Formula; Symmetry; System; Theory; Remark; Result; expt.
RbC2N3; -; slab model of the (100) surface, about 9 Å thick; GGA-PBEsol; -; "unit-cell parameter a 6.506 angstrom; lattice constant b 7.625 angstrom; mean nearest-neighbor separation 1.488 angstrom; distance between the outermost atomic planes 7.063 angstrom"; -
MnPSe3; R-3; -; DFT-LDA; not the ground state; "electronic DOS in a window of about ±0.2 eV centered on the Fermi energy 0.444 states/eV per atom; spin polarisation near the Fermi level 60.14 %; largest atomic spin magnetic moment 3.834 Bohr magnetons"; ordered moment 4.67 μB (for Mn, give or take 0.15, at 15 K, by neutron total scattering, on a powder)
β-Co; -; substitutional Mn (Mn_{Co}), 6.25% Mn; GGA-PBEsol; -; "electronic DOS in a window of about ±0.4 eV centered on the Fermi energy 1.147 states/eV per atom; spin polarisation near the Fermi level -48.27 %; total magnetization of the cell 27.4 Bohr magnetons; largest atomic spin magnetic moment 2.670 Bohr magnetons"; -
rhombohedral ordered In0.5Ga0.5As0.5Sb0.5; R3m; (11-20) surface, 4.4 Å film; DFT-LDA; -; VBM depth below vacuum 5.12 eV; -
MoSTe; -; ultrathin sheet; r2SCAN meta-GGA; doubtful; CBM depth below vacuum 4.97 eV; -
CuAu-ordered In0.5Ga0.5Sb; -; neutral Ga antisite on the Sb site (Ga_{Sb}), 32-atom cell, from the pure elements; r²SCAN+D4; doubtful: it includes the strain energy of another functional's geometry; E_form 1.56 eV; -
GeBiSbTe4; -; sheet; GGA-PBE; -; "theoretical width of the largest electronic gap close to EF 0.873 eV; theoretical HOMO-LUMO gap 0.873 eV"; -
B2 NiMn; Pm-3m; -; GGA-PBE; -; total magnetic moment per atom 2.16 μB per atom; -
tetragonal CdZn2S3; I-4m2; Au on the Cd site (Au_{Cd}), 1 in 5; RPBE; doubtful: the moment doesn't fit the electron count, so bands are partly filled on this k-mesh; "total magnetization of the cell 0.852 Bohr magnetons; largest atomic spin magnetic moment 0.193 Bohr magnetons"; -
In3GaAs2Sb2; Fmm2; -; r2SCAN meta-GGA; -; "polycrystalline longitudinal sound velocity 3.988 km s⁻¹; aggregate shear-wave velocity VS 2.222 km s⁻¹; Debye temperature from elastic constants 236.6 K"; -
GeSi3C3Sn; P3m1; neutral Si vacancy (next to 4 C), 32-atom cell; r2SCAN meta-GGA; -; electronic DOS in a window of about ±0.4 eV centered on the Fermi energy 0.161 states/eV per atom; -
rock-salt KCl; Fm-3m; -; PBE0; -; theoretical energy gap 7.37 eV; band gap 8.4 eV (direct)
lautite (CuAsS); -; (100) surface, 22.5 Å film; GGA-PBEsol; -; surface energy 0.49 J/m2; -
La2O2Se; P-3m1; (11-20) surface, 4.0 Å film; GGA-PBE; -; VBM depth below vacuum 4.40 eV; -
monoclinic ordered PbSn2S1.5Se1.5; Pm; neutral Sn monovacancy (V_{Sn}) (site 4 of 4), 24-atom cell; GGA-PBE; -; "average nearest-neighbor outward relaxation at the defect site 0.091 angstrom; largest displacement magnitude among host-lattice atoms 0.230 angstrom"; -
cubic HfSiO4; F-43m; (110) surface, 8.7 Å film; HSE06@PBE; -; CBM depth below vacuum 4.73 eV; -
demicheleite-(Cl) (BiSCl); -; neutral S interstitial (S_{i}), 24-atom cell, from the pure elements; MACE-MPA-0+D3(BJ) (machine-learned potential); doubtful: it relaxed to a cell whose proportions differ from the given one's by over 8%; E_form 1.13 eV; -
VCoNiSi3; R3m; (11-20) surface, 5.7 Å film; GGA-PBEsol; -; surface energy 2.27 J/m2; -
tetragonal PtSi4; P4/nbm; -; GGA-PBE; -; electronic DOS in a window of about ±0.4 eV centered on the Fermi energy 0.331 states/eV per atom; -
Ti2NbTa2C5; R3m; N substituting for C (next to 3 Nb and 3 Ta), 6.67% N; r2SCAN meta-GGA; doubtful: the average over energy may be far from the value at the Fermi level itself, and can even change the other way; electronic DOS in a window of about ±0.4 eV centered on the Fermi energy 0.269 states/eV per atom; -
α-CdSO4; Pmn21; (100) surface, 13.0 Å film; HSE06@PBE; -; VBM depth below vacuum 9.02 eV; -
orthorhombic ordered CuIn0.5Al1.5; Fmm2; (110) surface, 8.6 Å film; GGA-PBE; doubtful; electronic DOS in a window of about ±0.2 eV centered on the Fermi energy 0.354 states/eV per atom; -
SiO2; C2; -; r²SCAN+D3(BJ); -; "theoretical width of the largest electronic gap close to EF 6.460 eV; theoretical HOMO-LUMO gap 6.460 eV"; SiO2 (amorphous, fused silica): band gap 9.0 eV (298 K)
Cs5KCl6; C2/m; -; DFT-LDA; -; "polycrystalline longitudinal sound velocity 3.252 km s⁻¹; aggregate shear-wave velocity VS 1.843 km s⁻¹; Debye temperature from elastic constants 195.4 K"; -